First-principles data

Compound, Symmetry, Case, Method, Result, lab value
BiGaHf₂Pt₂, P-4m2, -, DFT-HSE06, ΔEf -0.99 eV atom⁻¹, -
O₆SrTa₂, P-31m, -1.2% (10-10) biaxial strain, MS0, volume 14.3 Å³/atom, unstrained O6SrTa2 (Pnma): volume 13.12 Å³/atom (diffraction)